DFT results

* Nb1 Rh1 (space group P4/mmm), -0.8% biaxial strain in the (100) plane: HSE06 volume per atom 15 Å3/atom [lab value: unstrained Nb1 Rh1 (P4/mmm): volume = 15.38 Å³/atom (diffraction)]
* Si-III, +0.5% biaxial strain in the (111) plane: PBEsol volume per atom 18 Å3/atom [lab value: unstrained Si (Ia-3): volume = 18.26 Å³/atom (diffraction)]
* Ge2 Mo1 Si2 W1 (space group Cmmm): WC volume per atom 14 Å3/atom
* As1 Ba1 Na1 (space group F-43m): r2SCAN volume per atom 35 Å3/atom
* Al4 Cu1 Si1 (space group R-3m): OFR2 volume per atom 17 Å3/atom
* Ge1 Na1 P1 (space group P3m1): vdW-DF3-opt1 volume per atom 21 Å3/atom
* TaNb3As2P2 (space group Cm), -3.6% biaxial strain in the (001) plane: HSE03+SOC volume per atom 16 Å3/atom
* PtB (space group P63/mmc): revTPSS volume per atom 11 Å3/atom [lab value: volume = 9.91 Å³/atom (diffraction)]
* Br5 Cd1 Cl1 Rb1 Y1 (space group P1): HSE06 volume per atom 38 Å3/atom
* S1 Se2 Y2 (space group Immm): PBEsol volume per atom 27 Å3/atom
* Al3 Cu1 Ti2 W2 (space group P4mm): rMS-RPBEl volume per atom 15 Å3/atom
* Co7Ag (space group Fm-3m): PBEsol volume per atom 11 Å3/atom
* Pt4Pd6LiAg (space group I4/mmm): r2SCAN volume per atom 15 Å3/atom
* Ag1 Al1 Au2 (space group P4/mmm): HSE06 volume per atom 17 Å3/atom
* Zr2N2O (space group I4/mmm): PET-MAD-S 1.6 (machine-learned potential) volume per atom 18 Å3/atom
* Zr2NiSb (space group Amm2): HSE06 volume per atom 20 Å3/atom
* C1 Cl1 O2 Sn1 (space group C2/m): r2SCAN volume per atom 18 Å3/atom
* Cu4 P2 Sr1 (space group R-3m): r2SCAN volume per atom 16 Å3/atom
* H6 Ir1 La1 (space group R-3m), +2.4% biaxial strain in the (11-20) plane: vdW-DF-cx volume per atom 9 Å3/atom
* Li1 Rh6 Si4 (space group P-6m2): PET-MAD-S 1.6 (machine-learned potential) volume per atom 14 Å3/atom
* As2 Au1 Ba2 Cu1 (space group Amm2): HSEsol volume per atom 26 Å3/atom
* Fr3CsPt2H4 (space group Amm2): LDA volume per atom 24 Å3/atom
* MgY4Zn2Al (space group R-3m): HSE06 volume per atom 24 Å3/atom
* Al4 In1 Rh5 (space group P4/mmm): HSE06 volume per atom 14 Å3/atom